Q: What does PBEsol give for the (112̄0) surface of palladium platinum telluride (PdPtTe₂) (#160) (8.0 Å film)?
A: The theoretical bandgap is 0.00 eV.

Task: estimate the PBEsol result for LiMg₂ intermetallic (#164).
Answer: cell volume per atom 21.7 Å3/atom

Q: What does r2SCAN give for the (100) surface of WTi5C6 (C2/m) (6.4 Å film) (remark: doubtful: it includes the strain energy of another functional's geometry)?
A: The surface energy per unit area is 1.72 J m-2.

Q: What does PBE give for the (100) surface of TiSi (Cmmm) (12.7 Å film)?
A: The vacuum work function is 3.81 eV.

Q: What does PBE give for TaAsO₅ (#15)?
A: The formation energy from the elements is -1.90 eV per atom.

Task: estimate the PET-OMat-S+D3(BJ) (machine-learned potential) result for a 2D sheet of manganese sulfide (MnS₂) (#2) (2 layers).
Answer: cleaving energy 0.50 J m-2

Task: estimate the PBE result for hafnium vanadium oxide (HfVO₄) (#7).
Answer: net magnetization 0.17 μB per atom

Task: estimate the PBEsol result for a Mn_{Ti} center (site 2 of 3) in titanium vanadium silicide (Ti₃VSi₄) (#47) (16.7% Mn).
Answer: DOS near EF (about ±0.4 eV) 0.696 states/eV per atom, spin polarization P close to the Fermi level 5.21 % and largest single-site spin moment (m_max) 1.890 μ_B

Task: estimate the PBE result for sodium bismuth oxide (NaBiO₂) (#11).
Answer: minimum interatomic distance 2.153 angstrom

Task: estimate the PET-OMat-S (machine-learned potential) result for the (010) surface of vanadium tungsten nitride (VW₂N₃) (#38) (5.7 Å film).
Answer: surface energy per unit area 2.11 J m-2

Task: estimate the LDA result for SrLi₄CTe (#160).
Answer: cell volume per atom 16.9 Å3/atom

Task: estimate the r2SCAN+D3(BJ) result for a Fᵢ[0] center in SnSSe (#156) (24-atom cell, from the pure elements) (remark: doubtful: it includes the strain energy of another functional's geometry).
Answer: formation energy -1.19 eV

Q: What does PBE+D3(BJ) give for AlNbAs₂Br₂ (#6)?
A: The GH is 10.72 GPa and the Young's modulus E in the Hill approximation is 27.45 GPa.

Q: What does LDA give for Cl substituting for S in Al4Se3S (P3m1) (1 in 4) (remark: doubtful: it includes the strain energy of another functional's geometry)?
A: The energy of substitution is 0.75 eV.

Q: What does rev-vdW-DF2 give for a 2D sheet of CrSiTe₃ (#148) (1 layer)?
A: The conduction band minimum below the vacuum level is 4.70 eV.

Q: What does HSE06@PBE give for the (010) surface of Si2GeN4 (P21/m) (4.4 Å film)?
A: The theoretical Eg^dir is 2.023 eV.

Task: estimate the HSE06@PBE result for a 2D sheet of CdI2-type H₂ZnO₂ (1 layer).
Answer: theoretical Eg^dir 4.201 eV

Task: estimate the PBEsol result for the (100) surface of Cd5S2Se2Te (Imm2) (4.3 Å film).
Answer: conduction band minimum below the vacuum level 3.74 eV

Task: estimate the LDA result for a 2D sheet of CuScAsCl (#160) (3 layers).
Answer: DOS near EF (about ±0.2 eV) 0.899 states/eV per atom

Task: estimate the SevenNet-0 (machine-learned potential) result for bismuth yttrium lutetium oxide (Bi₃Y₂LuO₉) (#157).
Answer: GH 31.46 GPa, Young's modulus E in the Hill approximation 86.76 GPa, maximum phonon frequency at Γ (simulation cell) 497.0 cm^-1, formation energy referenced to the P3m1 phases of BiYO₃ and BiLuO₃ 0.237 meV per atom, Hill-averaged Poisson ratio 0.379 and longitudinal sound speed in the polycrystalline material 4.357 km/s

Task: estimate the PBE result for a Cl_{S} center (next to 1 Ta and 2 W) in a sheet of tantalum tungsten sulfide (TaWS₄) (12.5% Cl).
Answer: thickness d from the bottommost to the topmost atom 3.203 angstrom, average distance from the dopant site to its 3 nearest neighbors 2.517 angstrom and relative change in area per atom -0.474 %

Task: estimate the r2SCAN result for RbNa₂BO₃ (#59).
Answer: unit-cell parameter a 5.670 angstrom, length of lattice vector b 6.074 angstrom and c 5.521 angstrom
As measured, RbNa2BO3 (Pmmn) has a = 5.68, b = 6.133, c = 5.549 Å (diffraction, on the paper's own axes).

Q: What does PET-OMat-S (machine-learned potential) give for Li₄Ga₄Al₂SnGe (#8)?
A: The polycrystalline transverse sound velocity is 2.147 km/s and the θD from the mean sound velocity is 268.9 K.

Task: estimate the PBE result for the (0001) surface of platinum bismuth antimonide (Pt₂Bi₃Sb) (#148) (4.0 Å film) (remark: doubtful: it includes the strain energy of another functional's geometry).
Answer: surface energy per unit area 0.31 J m-2

Task: estimate the r2SCAN result for a Rh_{Co}[0] center in RhCoAl₂ intermetallic (#123) (32-atom cell).
Answer: mean outward displacement of first-shell atoms from the defect site 0.043 angstrom and maximum host-atom displacement 0.043 angstrom

Task: estimate the HSE06@PBE result for wurtzite BP (P63mc).
Answer: theoretical largest gap near EF 1.756 eV and theoretical gap between the highest occupied and lowest unoccupied levels 1.756 eV
In the lab, BP (adamantine, F-43m) shows a band gap of 2.0 eV (300 K).

Q: What does PBEsol give for FeMo₂ intermetallic (#164)?
A: The cell volume per atom is 14.0 Å3/atom.

Task: estimate the PBEsol result for a film with its surfaces parallel to the (110) planes of Hf₂Au intermetallic (about 9 Å thick, with Cd for the outermost Au) (remark: doubtful).
Answer: thickness d from the bottommost to the topmost atom 8.108 angstrom

Q: What does HSE06 give for the (111) surface of β-PbF₂ (3.5 Å film)?
A: The theoretical Eg^dir is 5.715 eV.
Measurements on bulk PbF2 (cubic, Fm-3m) find a band gap of 5.0 eV.

Q: What does PW91 give for zirconium titanium nitride (ZrTi₄N₅) (#87)?
A: The DOS near EF (about ±0.2 eV) is 0.430 states/eV per atom.

Q: What does PBEsol give for the (110) surface of γ-CuCl (5.6 Å film)?
A: The IP is 5.33 eV.

Task: estimate the HSEsol result for a Bi_{Sn} center in Sn₂GeSiO₈ (#65) (1 in 4).
Answer: theoretical largest gap near EF 1.140 eV and theoretical gap between the highest occupied and lowest unoccupied levels 0.000 eV